TlBiS2 (space group P-6m2) / DFT-r2SCAN / V/N 30.7 A^3/atom [experiment: TlBiS2 (R-3m): volume = 26.59 Å³/atom (295 K, diffraction)]
LiCuClBr (space group R3m) / PET-MAD-S 1.6 (machine-learned potential) / V/N 21.7 A^3/atom
InSc3O6 (space group Cm), biaxial ε_∥ = +1.2%, (010) plane / PET-MAD-S 1.6 (machine-learned potential) / V/N 12.5 A^3/atom
NbRu (space group P-6m2) / DFT-PBE / V/N 16.1 A^3/atom [experiment: NbRu (P4/mmm): volume = 15.21 Å³/atom (diffraction)]
Ca4Mg7Zn (space group Amm2), biaxial ε_∥ = +1%, (001) plane / DFT-PBEsol / V/N 26.7 A^3/atom
Si8CGe7 (space group C2) / PET-MAD-S 1.6 (machine-learned potential) / V/N 19.5 A^3/atom
tetragonal BaTiO3, biaxial ε_∥ = -2.4%, (110) plane / DFT-r2SCAN / V/N 12.5 A^3/atom [experiment: unstrained BaTiO3 (P4mm): volume = 12.81 Å³/atom (298 K, diffraction)]
InTe2 (space group P-3m1), biaxial ε_∥ = -2%, (001) plane / PET-MAD-S 1.6 (machine-learned potential) / V/N 30.1 A^3/atom
In2AlAs2Sb (space group P3m1), at 1 GPa / DFT-r2SCAN / V/N 28.2 A^3/atom
In3Cu5O4 (space group C2/m) / DFT-PBE / V/N 17.1 A^3/atom
In3ScAl2N6 (space group P31m) / PET-OMat-S (machine-learned potential) / V/N 13.9 A^3/atom
Ca5Ni2Cd (space group I4/mcm) / DFT-PBE / V/N 27.5 A^3/atom
Cs2Rb2Mn2O5 (space group C2/c) / PBE+U / V/N 22.6 A^3/atom
K2Se (space group P63/mmc), external pressure of 0.5 GPa / DFT-PBE / V/N 31.9 A^3/atom [experiment: K2Se (Fm-3m) at ambient pressure: volume = 37.69 Å³/atom (diffraction)]
PtNi (space group P-6m2) / DFT (LDA) / V/N 12.7 A^3/atom
InBP2 (space group R3m), biaxial ε_∥ = -1.2%, (0001) plane / DFT-PBEsol / V/N 17.6 A^3/atom